Simulation summary

| formula | symmetry | measured | functional | atomic volume [Å^3/atom] |
|---|---|---|---|---|
| NdFe2Al | Pmma | - | r²SCAN | 18.4 |
| orthorhombic BiHf | No. 63 | - | r²SCAN+rVV10 | 24.3 |
| cubic germanium(IV) fluoride | No. 217 | volume 16.50 Å³/atom (diffraction) | r²SCAN+rVV10 | 14.6 |
| monoclinic Br₂CaCo₄O₁₂Te₄ | No. 15 | - | r²SCAN+U+rVV10 | 16.3 |
| LaGaTe2 | R-3m | - | r²SCAN+rVV10 | 33.9 |
| hexagonal BSn₃Zr₅ | No. 193 | - | r²SCAN+rVV10 | 20.3 |
| tetragonal CuFe₃Pd₄ | No. 123 | - | r²SCAN | 13.6 |
| tetragonal Ni₅Sc₄Ti | No. 123 | - | r²SCAN | 15.2 |
| tetragonal Cr₃GeN | No. 113 | volume 11.59 Å³/atom (diffraction) | r²SCAN | 12.6 |
| filled skutterudite Fe₄LaSb₁₂ | - | - | r²SCAN | 22.7 |
| tetragonal FePd₁₅Sn₄ | No. 123 | - | r²SCAN | 15.7 |
| AgMo6S8 | R-3 | - | r²SCAN | 18.3 |
| orthorhombic IrMoSi | No. 62 | - | r²SCAN | 14.2 |
| tetragonal FNaSrTe | No. 129 | - | r²SCAN+rVV10 | 24.4 |
| rhombohedral S₂TlY | No. 166 | - | HSE06 | 26.3 |
| rock-salt ZrC | Fm-3m | volume 12.98 Å³/atom (298 K, diffraction) | r²SCAN | 13.1 |
| tetragonal N₅Y₄Zr | No. 87 | - | r²SCAN | 14.0 |
| AuCu3-type ScIn3 | Pm-3m | volume 22.18 Å³/atom (diffraction) | r²SCAN | 22.7 |
| tetragonal CuPr₄S₃ | No. 139 | - | r²SCAN | 25.0 |
| tetragonal BeIn₂S₄ | No. 121 | - | r²SCAN | 22.8 |
| PbPo | Fm-3m | volume 35.77 Å³/atom (diffraction) | r²SCAN | 37.0 |
| monoclinic PtTe₅ | No. 10 | - | r²SCAN | 30.1 |
| hexagonal CCo₃ScSi | No. 191 | - | r²SCAN | 11.0 |
| monoclinic Mn₆N | No. 12 | - | r²SCAN | 13.2 |
| tetragonal Ga₂O₆Sr₃ | No. 139 | - | r²SCAN | 13.6 |
| PbZrO4 | P2/c | - | r²SCAN | 13.2 |
| NiAs-type scandium monotelluride | - | - | r²SCAN | 25.7 |
| hexagonal CCo₃GeLa | No. 191 | - | r²SCAN | 13.0 |
| hexagonal Al₃Hf₄ | No. 191 | - | r²SCAN | 19.0 |
| Y6In3O | Cmc21 | - | r²SCAN | 27.3 |
| tetragonal Ge₂Hf₃ | No. 127 | - | r²SCAN | 18.7 |
| hexagonal Co₂Ga₃Y | No. 191 | - | r²SCAN | 15.5 |